Computed values

crystal  symmetry  experiment  functional  result
Mn1 O3 Si1  #14  -  r2SCAN+U  calculated band gap 3.26 eV
Ruddlesden-Popper Sr2TiO4  I4/mmm  volume = 13.58 Å³/atom (diffraction)  PET-MAD (a learned potential that was trained on r2SCAN), at its own relaxed structure and not DFT's  volume 13.6 Å³/atom